1. LiNbO3-type ZnTiO3 (space group R3c): r2SCAN meta-GGA volume 10.2 Å³/atom
2. Ca4Ta6O19 (space group I23): r²SCAN+rVV10 volume 13.5 Å³/atom
3. tetragonal Y4P3Se (space group No. 139): r2SCAN meta-GGA volume 23.1 Å³/atom
4. trigonal Ti6CO2 (space group No. 162): DFT (PBEsol) volume 12.1 Å³/atom
5. tetragonal TaMoN (space group No. 129): r²SCAN+rVV10 volume 12.2 Å³/atom; vs experimental value: volume = 12.34 Å³/atom (diffraction)
6. rhombohedral Th2Zn2Te (space group No. 166): r2SCAN meta-GGA volume 26.0 Å³/atom
7. tetragonal CuIn2AsS2 (space group No. 119): HSE06 hybrid DFT volume 23.8 Å³/atom
8. tetragonal ZnZrN2 (space group No. 141): r2SCAN meta-GGA volume 11.6 Å³/atom
9. NaCl-type PrBi: r2SCAN meta-GGA volume 35.2 Å³/atom
10. orthorhombic PbBiO2Cl (space group No. 63): r2SCAN meta-GGA volume 19.8 Å³/atom; vs experimental value: volume = 19.49 Å³/atom (diffraction)
11. orthorhombic Ta40Ge24C (space group No. 44), no spin: r2SCAN meta-GGA volume 16.4 Å³/atom
12. trigonal TmAgTe2 (space group No. 164): r²SCAN+rVV10 volume 27.6 Å³/atom
13. orthorhombic Pd2S (space group No. 63): r2SCAN meta-GGA volume 18.1 Å³/atom
14. CdI2-type HfSe2, no spin: r²SCAN+rVV10 volume 25.2 Å³/atom
15. tetragonal ScPd5Ge (space group No. 123): r2SCAN meta-GGA volume 15.9 Å³/atom
16. cubic Y12Ni6Ge (space group No. 204): r2SCAN meta-GGA volume 23.8 Å³/atom
17. tetragonal Tl24Zn7SnCl40 (space group No. 119): HSEsol volume 27.7 Å³/atom
18. orthorhombic YCuGa2 (space group No. 65): r2SCAN meta-GGA volume 18.3 Å³/atom
19. AlTi3N2 MAX phase: r2SCAN meta-GGA volume 11.8 Å³/atom
20. triclinic Hf7IrO16 (space group No. 1): r2SCAN meta-GGA volume 11.2 Å³/atom
21. hexagonal TmNb2B6 (space group No. 191): r2SCAN meta-GGA volume 9.8 Å³/atom
22. monoclinic BaSrLa4Be2O10 (space group No. 4): r2SCAN meta-GGA volume 13.7 Å³/atom
23. Ag2MgSnTe4 (space group I-4): r²SCAN+rVV10 volume 33.0 Å³/atom
24. orthorhombic SrY2Se4 (space group No. 62): HSE06 hybrid DFT volume 27.8 Å³/atom
25. ZnAlSiSb3 (space group Cm): r²SCAN+rVV10 volume 27.9 Å³/atom
26. rhombohedral Sr4PtO6 (space group No. 167): r²SCAN+rVV10 volume 14.7 Å³/atom; vs experimental value: volume = 14.81 Å³/atom (diffraction)
27. monoclinic Ti5NbC6 (space group No. 12): r2SCAN meta-GGA volume 10.3 Å³/atom
28. AlF3 (space group Pm-3m): r2SCAN meta-GGA volume 11.6 Å³/atom; vs experimental value: AlF3 (R-3c): volume = 10.92 Å³/atom (diffraction)
29. orthorhombic BiInSe3 (space group No. 40): rev-vdW-DF2 volume 31.1 Å³/atom
30. hexagonal ScNb2B6 (space group No. 191): r²SCAN+rVV10 volume 9.3 Å³/atom
31. monoclinic Mo2S3 (space group No. 11): r²SCAN+rVV10 volume 16.5 Å³/atom; vs experimental value: volume = 16.48 Å³/atom (diffraction)
32. triclinic Ba7BeGe8O24 (space group No. 1): HSE06 hybrid DFT volume 17.2 Å³/atom